First-principles data

NiAgF4 (I-4m2) by r2SCAN+U -> cell volume per atom 13.8 Å³/atom
Cr2MnO5 (Cc) by r2SCAN+U -> cell volume per atom 9.8 Å³/atom
ReWF8 (Cmmm) by r2SCAN+U -> cell volume per atom 12.6 Å³/atom
PdRb2C2 (P-3m1) by r2SCAN meta-GGA -> cell volume per atom 26.5 Å³/atom; vs experimental value: volume 26.30 Å³/atom (diffraction)
ZnBaLi2As2 (C2/m), no spin by DFT (PBE) -> cell volume per atom 21.8 Å³/atom
CoMgSi (Cmcm) by r2SCAN meta-GGA -> cell volume per atom 13.2 Å³/atom
Ir6MoU (P4/mmm) by r2SCAN meta-GGA -> cell volume per atom 15.5 Å³/atom
Rb2SnF6 (P-3m1) by r2SCAN meta-GGA -> cell volume per atom 16.8 Å³/atom